Calculated properties

Crystal  Symmetry  System  Theory  Remark  Result  measured
rhombohedral AgCl  #160  (11-20)-oriented surface, film thickness 6.3 Å  HSE  -  theoretical smallest direct gap 3.296 eV  bulk AgCl (Fm-3m): smallest direct gap = 5.1 eV (roughly, at an unstated temperature, from the absorption edge)
triclinic Si7C3Ge4  #1  point defect Ga_Si (site 6 of 7), 1/14 substitution  r²SCAN  -  density of states within about 0.4 eV of the Fermi level 0.074 states/eV per atom  -
orthorhombic MgZrRh  #62  -  SevenNet-0 (machine-learned potential)  -  volume 18.6 Å³/atom  -
tetragonal WRh2  #141  (001)-oriented surface, film thickness 17.2 Å  r2SCAN+SOC  -  density of states within about 0.2 eV of the Fermi level 0.702 states/eV per atom  -
orthorhombic Sr3Sn2O7  #63  point defect Ag_Sn, 1/8 substitution  GGA-PBEsol  -  net spin moment of the cell 1 μB; largest spin moment on one atom 0.315 μB  -
monoclinic In5Sn2  #12  point defect v_In^0 (site 1 of 3), 28-atom host supercell  HSE  -  density of states within about 0.4 eV of the Fermi level 0.421 states/eV per atom  -
ScNi2Zn10  P-1  -  HSE  -  density of states within about 0.4 eV of the Fermi level 0.331 states/eV per atom  -
rhombohedral Al3B2As5  #160  point defect v_B^0 (site 2 of 2), 70-atom host supercell  HSE  -  theoretical gap between filled and empty levels 0.000 eV  -
WCo2Ni  -  (100) slab, thickness ≈ 9 Å, indexed as {110} in the underlying tetragonal cell, Pt substituted for the outermost Co  HSE  -  theoretical band gap 0.00 eV  -
rhombohedral Sc8As3PSe4  #166  -  GGA-PBEsol  -  energy of formation -1.63 eV/atom  -
Y4SiGeS2  I-4m2  (100) surface, 8.5 Å film  GGA-PBEsol  -  surface energy 0.85 J/m2  -
La2RhNiB2N2  P-4m2  neutral N vacancy, 32-atom cell, from the pure elements  MACE-MPA-0 (machine-learned potential)  -  defect formation energy 3.16 eV  -
monoclinic PdCo3SiGe3  #8  -  GAM  -  density of states within about 0.2 eV of the Fermi level 0.580 states/eV per atom  -
trigonal FrAgSnF6  #149  -  r²SCAN  -  volume 22.5 Å³/atom  -
orthorhombic Ca5Si2Bi  #69  point defect Ca_i^0, 32-atom host supercell  HSE  doubtful: the average over energy may be far from the value at the Fermi level itself, and can even change the other way  density of states within about 0.4 eV of the Fermi level 0.278 states/eV per atom  -
Ca4Au3Bi  R-3m  -  GGA-PBEsol  -  energy of formation -0.78 eV/atom  -
triclinic Ba4MnNi3As4N2  #1  -  r²SCAN  doubtful: the cell and its end members may not have kept one structure  energy of mixing from Ba2Ni2As2N and Ba2Mn2As2N in the C2/m structure -73.46 meV/atom  -
LaY4P5  Immm  (100) surface, 8.0 Å film  HSE  -  electron affinity 3.53 eV  -
AgCuF6  R-3  -  HSE  -  hole mass (harmonic mean over directions) 0.921 m_e; largest spin moment on one atom 1.237 μB  -
VCr3  Cmcm  (001) surface, 8.1 Å film  HSE  -  density of states within about 0.2 eV of the Fermi level 0.684 states/eV per atom  -
monoclinic Ca2LaAl9  #12  -  GGA-PBEsol  -  density of states within about 0.4 eV of the Fermi level 0.448 states/eV per atom  -
D022 NbPd3  #139  point defect Sn_Pd (site 1 of 2), 1/27 substitution  PET-MAD-S 1.6 (machine-learned potential)  -  substitution energy 0.56 eV  -
tetragonal La2AsTe  #123  (110)-oriented surface, film thickness 12.5 Å  MACE-MPA-0 (machine-learned potential)  -  surface energy 0.47 J/m2  -
rhombohedral V2Mo2Al3  #166  -  r²SCAN  -  lattice constant a 4.340 Å; lattice constant c 18.61 Å  -